Calculations on IrAgNiAl9 in P4mm with MACE-MPA-0 (machine-learned potential) yield a lowest ω_opt(Γ) (< 0 if imaginary) of 31.23 cm^-1.
Calculations on monoclinic MoNbTiSi6 in P2 with GGA-PBEsol yield an atomic volume of 13.8 A^3/atom.
With PET-MAD-S 1.6 (machine-learned potential), we obtain for trigonal PbGeMoO6 in P312 (remark: without LO-TO splitting) a highest phonon wavenumber at q = 0 (without LO–TO splitting) of 737 cm^-1.
With PBE+D3(BJ), we obtain for trigonal SnAl2ZnO6 in P-3m1 ((0001) in-plane biaxial strain of +2%) a lattice parameter a of 3.175 angstrom, a unit-cell edge length c of 12.97 angstrom, a crystal density of 4.900 g/cc, an avg. NN distance rNN of 1.911 angstrom, a shortest Zn–neighbor distance in the first coordination shell of 2.137 angstrom and a longest center-to-vertex distance in the Zn coordination polyhedron of 2.137 angstrom.
With LAK, we obtain for rhombohedral SnCdO3 in R32 a theoretical minimum direct band gap of 1.470 eV. Experimentally, SnCdO3 (Pnma) has a band gap of 3.0 eV (powder).
With rev-vdW-DF2, we obtain for trigonal In2Pb3S6 in P3m1 a theoretical E_gap of 0.00 eV.
Calculations on orthorhombic GaB2N2P in Amm2 with HSE03 yield a theoretical minimum direct band gap of 1.516 eV.
With r²SCAN, we obtain for tetragonal VTiCa2O6 in P4/mmm (remark: doubtful) a magnetic moment of 0.10 μB/atom.
Calculations on rhombohedral FeF3 in R-3c (-1.5% biaxial strain in the (0001) plane) with PET-OMat-S (machine-learned potential) yield an atomic volume of 13.4 A^3/atom. Experimentally, unstrained FeF3 (R-3c) has a volume of 12.98 Å³/atom (diffraction).
Calculations on hexagonal Sn2Mn3Ho in P-62m with GGA-PBE yield a lattice parameter a of 9.557 angstrom and a unit-cell edge length c of 4.284 angstrom.
Calculations on tetragonal ordered In0.8Ga0.2Bi in I-4m2 with LDA yield a formation energy per atom of 0.02 eV/atom.
With HSE06@PBE, we obtain for orthorhombic KAs in P2_12_12_1 (at 3 GPa) a theoretical E_gap of 1.49 eV.
With GGA-PBE, we obtain for PtPb2 in P-3m1 (on the lattice of PtSb2) an average DOS within approximately ±0.2 eV of the Fermi level of 0.455 states/eV per atom and a mean Fermi velocity ⟨vF⟩ of 11.57 10⁵ m/s.
Calculations on orthorhombic Fe5Sr4P5 in Cmcm with GGA-PBE yield a theoretical gap between occupied and unoccupied bands at the sampled k-points (may overestimate the band gap, reported as 0 below 0.1 eV) of 0.00 eV.
With r²SCAN, we obtain for monoclinic W2NbTaO8 in Pm (under uniaxial strain of +1% in the [001] direction) a longest center-to-vertex distance in the Nb coordination polyhedron of 2.076 angstrom and a ⟨ε⊥⟩ of -0.407 %.
With GW (G0W0@PBE), we obtain for trigonal ordered Mg0.5Zn0.5O in P3m1 a theoretical E_gap of 3.40 eV. When Mg0.5Zn0.5O (alloy) is measured, the band gap is 4.5 eV (film).
With rSCAN, we obtain for trigonal Al2Ga3InN6 in P3m1 a hole effective mass (harmonic mean over directions) of 0.677 mₑ.
Calculations on WMoS2Se2 in Cm (+0.8% uniaxial strain along [010]) with LDA yield a theoretical E_gap of 0.69 eV. In experiments on WMoS2Se2 (alloy, P63/mmc), the optical gap is 1.74 eV (nanostructure, UV-Vis absorbance).
With PET-OMat-S (machine-learned potential), we obtain for monoclinic Cu2Au3Pd2Si3 in P2/m an atomic volume of 15.8 A^3/atom.
Calculations on orthorhombic Sn4NiBa in Pnma with GGA-PBE yield a magnetic moment of 0.00 μB/atom.
With SevenNet-l3i5 (machine-learned potential), we obtain for LaFeO3 in R-3c (at 12 GPa) an atomic volume of 11.7 A^3/atom. Experiment gives LaFeO3 (Pnma) at ambient pressure a volume of 12.10 Å³/atom (50 K, diffraction).
Calculations on trigonal TiGaInAs3 in P3m1 with GGA-PBE yield a formation energy per atom of -0.23 eV/atom.
Calculations on cubic In2RuLi in Fm-3m ((110) in-plane biaxial strain of +1.5%) with GGA-PBEsol (remark: without LO-TO splitting) yield a highest phonon wavenumber at q = 0 (without LO–TO splitting) of 357 cm^-1.
Calculations on cubic InB3N4 in P-43m with LDA (remark: doubtful) yield a hole effective mass (harmonic mean over directions) of 1.020 mₑ.
Calculations on a free-standing 2D crystal of TlBr with HSE yield a theoretical E_gap of 3.81 eV.
Calculations on Na4HgSb2 in R-3m with r²SCAN (remark: doubtful) yield an average high-frequency dielectric constant of 6.274 and a mean long-wavelength refractive index of 2.505.
With GGA-PBEsol, we obtain for hexagonal VNb2Ta3N6 in P-6 (ε = +1% along [0001], all other strain components zero) an average DOS within approximately ±0.4 eV of the Fermi level of 0.169 states/eV per atom, an E_strain of 2.237 meV/atom and a tension-positive uniaxial stress of 6.359 GPa.
Calculations on monoclinic ordered Sn0.375Si0.625 in C2/c (under uniaxial strain of -1.2% in the [100] direction) with GGA-PBE yield a lattice parameter a of 8.262 angstrom, a b-axis lattice constant of 11.83 angstrom, a unit-cell edge length c of 9.327 angstrom, a crystal density of 4.033 g/cc, an avg. NN distance rNN of 2.453 angstrom and a shortest Si–neighbor distance in the first coordination shell of 2.353 angstrom.
Calculations on hcp Sc in P63/mmc with GGA-PBEsol yield a lattice parameter a of 3.279 angstrom, a unit-cell edge length c of 5.079 angstrom, a crystal density of 3.157 g/cc, an avg. NN distance rNN of 3.168 angstrom and a minimum nearest-neighbour distance for Sc of 3.168 angstrom. Measurements on Sc (P63/mmc) find a = 3.31, c = 5.28 Å (hexagonal) and a density of 2.989 g/cm³ (hexagonal).
With GGA-PBEsol, we obtain for tetragonal AgHoTe2 in I4_1/amd an atomic volume of 27.7 A^3/atom.
With GGA-PBE, we obtain for a sheet of InGaTe2 (remark: doubtful) an IP of 5.33 eV.
Calculations on Pb3Zr2TiO9 in Pm (-0.8% biaxial strain in the (010) plane) with MACE-MPA-0 (machine-learned potential) yield an E_strain of 0.981 meV/atom and an average in-plane stress (σxx + σyy)/2 (tensile > 0) of -1.373 GPa.